Compound & Space group & measured & Functional & Remark & Atomic volume [Å³/atom] \\
\hline
Tb2Ba3P4S16 & Pbcn, no. 60 & volume 24.74 Å³/atom (293 K, diffraction) & vdW-DF2 & - & 27.1 \\
K2Si4O9 & P6_3/m, no. 176 & volume 12.00 Å³/atom (diffraction) & RPBE & - & 13.0 \\
Cr2N & P-31m, no. 162 & volume 9.97 Å³/atom (diffraction) & B3LYP & - & 11.1 \\
skutterudite IrAs3 & - & volume 18.97 Å³/atom (diffraction) & rev-vdW-DF2 & - & 19.5 \\
GdSi & Pnma, no. 62 & volume 22.12 Å³/atom (diffraction) & revPBE & - & 22.7 \\
AlI3 & P2_1/c, no. 14 & volume 41.17 Å³/atom (diffraction) & rVV10 & - & 40.6 \\
BiRbGeS4 & P2_1/c, no. 14 & volume 27.41 Å³/atom (153 K, diffraction) & LAK & - & 29.3 \\
orthorhombic BeSiN2 & Pna2_1, no. 33 & volume 8.36 Å³/atom (diffraction) & r2SCAN0 & - & 8.2 \\
WCaSr2O6 & P2_1/c, no. 14 & volume 13.84 Å³/atom (293 K, diffraction) & BEEF-vdW & - & 14.4 \\
orthorhombic LaGaO3 & Pnma & volume 11.74 Å³/atom (diffraction) & RPBE & - & 12.6 \\
ZnBr2 & I4_1/acd, no. 142 & volume 29.42 Å³/atom (diffraction) & vdW-DF-cx & - & 29.0 \\
tetragonal CsO2 & - & volume 24.55 Å³/atom (diffraction) & DFT-r2SCAN & - & 23.9 \\
Os2Si3 & Pbcn, no. 60 & volume 13.74 Å³/atom (diffraction) & DFT-r2SCAN & - & 14.0 \\
perovskite ScPrO3 & - & volume 13.01 Å³/atom (298 K, diffraction) & DFT (LDA) & - & 12.6 \\
Cu4KAsS4 & P2_1, no. 4 & volume 19.65 Å³/atom (293 K, diffraction) & DFT-r2SCAN & - & 19.4 \\
PrPt & Pnma & - & OFR2 & - & 23.9 \\
hexagonal MgB2 & - & volume 9.68 Å³/atom (diffraction) & DFT-r2SCAN & - & 9.5 \\
L21 AlHfPd2 & - & - & PBE0 & - & 16.3 \\
InVO4 & Cmcm & volume 13.53 Å³/atom (diffraction) & r2SCAN0 & - & 13.3 \\
Cr2SiO4 & Fddd, no. 70 & volume 10.89 Å³/atom (diffraction) & revTPSS & - & 10.8 \\
Ag8SiS6 & Pna2_1, no. 33 & volume 19.59 Å³/atom (diffraction) & DFT-r2SCAN & it relaxed far from the starting structure & 19.8 \\
orthorhombic RhLaO3 & - & volume 12.43 Å³/atom (294 K, diffraction) & rev-vdW-DF2 & - & 12.6 \\
6H-B NiBa3Sb2O9 & - & volume 14.15 Å³/atom (diffraction) & DFT-PBE & - & 14.4 \\
dimorphite (As4S3) & - & volume 26.28 Å³/atom (diffraction) & vdW-DF-cx & - & 25.3 \\